At the r2SCAN0 level, Na3LaCl6 [R3, No. 146] shows a theoretical bandgap energy of 7.90 eV.

According to DFT-r2SCAN, BaTi2O5 [C2/m, No. 12] (remark: doubtful: the cells may differ in a second way, such as a distortion that only some of them made, so their differences needn't come from the stated change) has a theoretical bandgap energy of 2.27 eV. In the lab, BaTi2O5 (C2) shows a band gap of 3.4 eV (single crystal, optical absorption edge).

At the HSE12s level, Sc3Au2In [P4/mmm, No. 123] shows a theoretical bandgap energy of 0.00 eV.

According to LMBJ, ordered NaSe0.5S0.5 [P63mc, No. 186] ((10-10)-plane biaxial strain: +0.8%) has a theoretical bandgap energy of 2.19 eV.

According to DFT-HSE06, Al5N3P2 [I4/mmm, No. 139] has a theoretical bandgap energy of 0.00 eV.

According to HISS, SiSe2 [C2221, No. 20] has a theoretical bandgap energy of 3.26 eV. When SiSe2 (phase not stated) is measured, the band gap is 2.4 eV.

At the DFT-HSE06 level, CsGaTe2 [Ama2, No. 40] shows a theoretical bandgap energy of 2.29 eV.

According to HSE06@PBE, a nanosheet of ordered As2S1.5Te1.5 (biaxial strain ε_∥ = -1.5%) has a theoretical bandgap energy of 1.16 eV.

At the revTPSS level, KAlSe2 [I4/mcm, No. 140] ((001)-plane biaxial strain: +1.2%) shows a theoretical bandgap energy of 3.17 eV.

At the HISS level, CoPt2Ni8 [C2/m] (-1% biaxial strain in the (010) plane) shows a theoretical bandgap energy of 0.00 eV.

According to DFT-r2SCAN, Pb5Hf3Ti2O15 [R3m] (at 5 GPa) has a theoretical bandgap energy of 2.95 eV.

At the DFT-HSE06 level, B5Al2As3Sb4 [R3m] shows a theoretical bandgap energy of 0.00 eV.

According to HSE12s, La3Y2LuO9 [P3m1, No. 156] has a theoretical bandgap energy of 5.19 eV.

According to DD-r2SCANH, SrPbZn2O2S2 [P3m1, No. 156] (uniaxial strain ε = +1.2% along [11-20]) has a theoretical bandgap energy of 3.73 eV.

At the DFT-r2SCAN level, CoNi2Ge4 [C2/m, No. 12] (constrained to the CoPt2Ge4 lattice) shows a theoretical bandgap energy of 0.00 eV.

At the SOGGA level, La6Co2Pt [P-31m, No. 162] shows a theoretical bandgap energy of 0.00 eV.